ZrHfCr2N4 [Cmmm, no. 65]
functional: DFT-PBE
atomic volume: 10.8 A^3/atom

CaCu5-type Cu5La
functional: revTPSS
formation enthalpy: -0.10 eV atom⁻¹
observed: formation enthalpy -75.7 kJ/mol (298 K)

AlInPSb [Pmm2, no. 25], +2.4% uniaxial strain along [001], other dimensions held
functional: DFT-PBEsol
min. optical phonon freq. at Γ (imag. as negative): 64.91 cm⁻¹

AlGaO3 [P21, no. 4], +1.5% uniaxial strain along [100], other dimensions held
functional: DFT-PBEsol
remark: doubtful
hole effective mass mh* harmonically averaged over directions: 4.029 m_e

Pb3Mg2Se5 [I4/mmm, no. 139], -1.6% uniaxial strain along [100]
functional: optB88-vdW
hole effective mass mh* harmonically averaged over directions: 0.196 m_e

GaScN2 [P3m1, no. 156], +1% biaxial strain in the (11-20) plane
functional: DFT-PBE
min. optical phonon freq. at Γ (imag. as negative): 141.0 cm⁻¹
⟨ε∞⟩: 6.634
zero-frequency electronic refractive index (directional average): 2.576

W5GeSi2 [Ima2, no. 46]
functional: vdW-DF2
remark: doubtful: it includes the strain energy of another functional's geometry
formation enthalpy: 0.30 eV atom⁻¹

Mo2WVSi8 [I-4m2, no. 119]
functional: DFT-PBE
formation enthalpy: -0.43 eV atom⁻¹

VMoTi2Si4 [Pmm2, no. 25]
functional: DFT-r2SCAN
density of states within about 0.2 eV of the Fermi energy: 0.548 states/eV per atom

ZrLa2Ca [P-3m1, no. 164]
functional: PET-OMAD-S (machine-learned potential)
atomic volume: 32.1 A^3/atom

Al6CuIr [P-6m2, no. 187], at 3 GPa
functional: DFT-r2SCAN
density of states within about 0.2 eV of the Fermi energy: 0.296 states/eV per atom

Sc2O3 [C2/m], on the lattice of In2O3
functional: DFT-PBEsol
remark: doubtful
CBM effective mass: 3.77 m_e

CaCO3 [Ama2]
functional: RPBE
calculated smallest valence-to-conduction band gap at the same k-point: 4.992 eV

orthorhombic tridymite (SiO2) [C2221, no. 20], -2% biaxial strain in the (001) plane
functional: DFT-PBE
unit cell dimension a: 4.942 angstrom
cell length b: 8.719 angstrom
c: 8.402 angstrom
D_calc: 2.205 g/cc
mean nearest-neighbor separation: 1.620 angstrom
smallest first-neighbour distance of silicon: 1.615 angstrom
observed: SiO2 (C2221): a = 5.034, b = 8.755, c = 8.212 Å (diffraction, on the paper's own axes); unstrained SiO2 (α-tridymite, C2221): density 2.26 g/cm³

AlBP2 [P1, no. 1], P1 order
functional: PBE+D3
formation enthalpy: -0.31 eV atom⁻¹

CdGeS2 [I4/mcm], +2.25% uniaxial strain along [001], other dimensions held
functional: PBE+D3(BJ)
mean nearest-neighbor separation: 2.464 angstrom
smallest first-neighbour distance of cadmium: 2.983 angstrom
longest Cd bond length in the first coordination shell: 2.983 angstrom

Sn2FeNbO6 [Pmm2]
functional: rev-vdW-DF2
net magnetic moment μ: 0.50 μB per atom

AgLiCl2 [P4/mmm, no. 123]
functional: LDA+SOC
hole effective mass mh* harmonically averaged over directions: 0.585 m_e

CuInO2 [P63/mmc]
functional: DFT-r2SCAN
atomic volume: 13.7 A^3/atom
observed: CuInO2 (R-3m): volume 13.60 Å³/atom (diffraction)

SnMg4SiO8 [F-43m, no. 216]
functional: DFT-r2SCAN
atomic volume: 10.4 A^3/atom

BN [P-6m2, no. 187], +1% biaxial strain in the (0001) plane
functional: DFT-HSE06
calculated E_gap: 5.63 eV
observed: unstrained BN (P-6m2): optical gap 6.04 eV (deep-UV cryogenic micro-photoluminescence of the exciton)

Co3Sr2BaO6 [P6322, no. 182]
functional: DFT-r2SCAN
net magnetic moment μ: 0.75 μB per atom

Ga4ScYN6 [Cm, no. 8]
functional: DFT-PBEsol
calculated E_gap: 2.67 eV

4H-ZnS [P63mc, no. 186], started as P63mc
functional: GW (G0W0 from PBE)
calculated smallest valence-to-conduction band gap at the same k-point: 3.175 eV
observed: band gap 3.85 eV (4H)